Crystal & Symmetry & Case & Theory & Remark & Result & expt. \\
\hline
As$_5$Co$_2$Mn$_3$ & No. 194 & - & DFT-r2SCAN & - & maximum on-site magnetic moment 3.71 μB; magnitude of the spin polarization at the Fermi level 30 %; ferromagnetic stabilization energy relative to the lowest competing magnetic order 12 meV per magnetic atom & - \\
beta-O$_2$Pt & No. 58 & - & DFT-HSE06 & - & calculated energy gap 2.04 eV & O2Pt (P-3m1): band gap 1.3 eV (film, optical) \\
Ba$_2$BiO$_{11}$PV$_2$ & No. 14 & - & DFT-r2SCAN & - & mass per unit volume 5.22 g cm⁻³; decomposition energy ΔE$_d$ (compound minus competing phases) 7 meV atom⁻¹; cohesion energy 5.67 eV per atom & - \\
Mg$_{15}$NiO$_{16}$ & No. 131 & - & r2SCAN0 & - & mass per unit volume 3.82 g cm⁻³ & - \\
Fe$_2$GeNb$_2$Si & No. 26 & (010) facet & DFT-r2SCAN & - & work function 4.23 eV & - \\
As$_{10}$Ga$_{13}$Rb$_3$ & No. 200 & - & r2SCAN+rVV10 & - & atomic volume 23.8 Å³/atom & - \\
Fe3AlSi2P & Pmma & - & DFT-r2SCAN & - & ΔH$_f$ -0.29 eV per atom & - \\
K$_2$O$_4$Ti & No. 20 & - & DFT-HSE06 & - & ΔH$_f$ -2.09 eV per atom & - \\
Mg$_2$RuSi$_2$ & No. 12 & (001) facet & DFT-r2SCAN & - & surface energy σ 1.20 J/m² & - \\
CoCsGaO$_6$Ru & No. 20 & - & r2SCAN+rVV10 & - & ΔH$_f$ -1.55 eV per atom & - \\
O$_3$VY & No. 62 & - & r2SCAN+U & - & ΔH$_f$ -3.29 eV per atom & - \\
CsSr7Ni12 & P3m1 & - & r2SCAN+rVV10 & the magnetic order is undecided & maximum on-site magnetic moment 0.47 μB; net magnetization 0.07 T; magnitude of the spin polarization at the Fermi level 31 %; ferromagnetic stabilization energy relative to the lowest competing magnetic order 1 meV per magnetic atom & - \\